At the r2SCAN+rVV10 level, VFr₂As₂ (No. 72) shows a volume per atom of 36.8 Å³ per atom. At the r2SCAN level, Co₆MgAs₄ (No. 187) shows a volume per atom of 12.8 Å³ per atom. At the r2SCAN level, SnPd₄Mn₂Sb (No. 166) shows a volume per atom of 16.5 Å³ per atom. According to r2SCAN, Hf2Cr3Fe (C2/m) has a volume per atom of 15.2 Å³ per atom. According to r2SCAN, CaPdCuGa (R3m) has a volume per atom of 19.8 Å³ per atom. According to r2SCAN, In₃Pt₄PdSr₂ (No. 115) has a volume per atom of 21.9 Å³ per atom. According to r2SCAN, Ti₆CN₃ (No. 11) has a volume per atom of 11.1 Å³ per atom. At the r2SCAN+rVV10 level, ScGeTe₃ (No. 11) shows a volume per atom of 29.2 Å³ per atom. At the r2SCAN+rVV10 level, CaKCsBr₄ (No. 107) shows a volume per atom of 38.5 Å³ per atom. According to r2SCAN, SnRa₂ (No. 225) has a volume per atom of 54.0 Å³ per atom. According to r2SCAN+rVV10, NpFrSe₃ (No. 221) has a volume per atom of 33.2 Å³ per atom. According to r2SCAN, HgKRbO₂ (No. 107) has a volume per atom of 22.9 Å³ per atom. At the r2SCAN level, VSrOF₅ (No. 57) shows a volume per atom of 13.5 Å³ per atom. According to r2SCAN, AlEr₂Si₂ (No. 71) has a volume per atom of 19.6 Å³ per atom. Experiment gives it a volume of 19.56 Å³/atom (diffraction). According to r2SCAN+rVV10, GdRb₃I₆ (No. 5) has a volume per atom of 51.3 Å³ per atom. At the r2SCAN level, Ni2Pt6Al (C2/m) shows a volume per atom of 14.2 Å³ per atom. At the r2SCAN level, Al₅NiFe₄ (No. 47) shows a volume per atom of 12.4 Å³ per atom. According to r2SCAN, Sc2RuGaC (P4/mmm) has a volume per atom of 15.8 Å³ per atom. According to r2SCAN+rVV10, CoRuS2 (P-4m2) has a volume per atom of 16.8 Å³ per atom. At the r2SCAN level, Li7CrN4 (P42/nmc) shows a volume per atom of 8.9 Å³ per atom. According to r2SCAN+rVV10, RhRa₄I₄ (No. 12) has a volume per atom of 47.5 Å³ per atom. At the r2SCAN+rVV10 level, AuRb₄HBr₂ (No. 10) shows a volume per atom of 37.5 Å³ per atom. According to r2SCAN, ZnLa (No. 62) has a volume per atom of 27.1 Å³ per atom. Experiment gives ZnLa (Pm-3m) a volume of 26.37 Å³/atom (diffraction). According to r2SCAN+rVV10, Na₃N (No. 221) has a volume per atom of 25.9 Å³ per atom. When Na3N (Pm-3m) is measured, the volume is 26.37 Å³/atom (293 K, diffraction). At the r2SCAN+rVV10 level, C₁₄H₈Cl₃N₃O₅Pb (No. 2) shows a volume per atom of 11.8 Å³ per atom. According to r2SCAN, Au₄BaGe₁₂ (No. 204) has a volume per atom of 20.4 Å³ per atom. According to r2SCAN+rVV10, ThMnRbSe₃ (No. 63) has a volume per atom of 29.3 Å³ per atom. According to r2SCAN, ZrSr₂GeS₅ (No. 36) has a volume per atom of 24.6 Å³ per atom. At the r2SCAN level, YSeF (R-3m) shows a volume per atom of 21.2 Å³ per atom. Measurements on YSeF (Pnma) find a volume of 21.28 Å³/atom (diffraction). According to r2SCAN+U, IrCuBa₂O₆ (No. 139) has a volume per atom of 13.3 Å³ per atom. According to r2SCAN, YCr2Al20 (Fd-3m) has a volume per atom of 16.1 Å³ per atom. According to r2SCAN, Eu4LuSn3S12 (Pmc21) has a volume per atom of 22.7 Å³ per atom.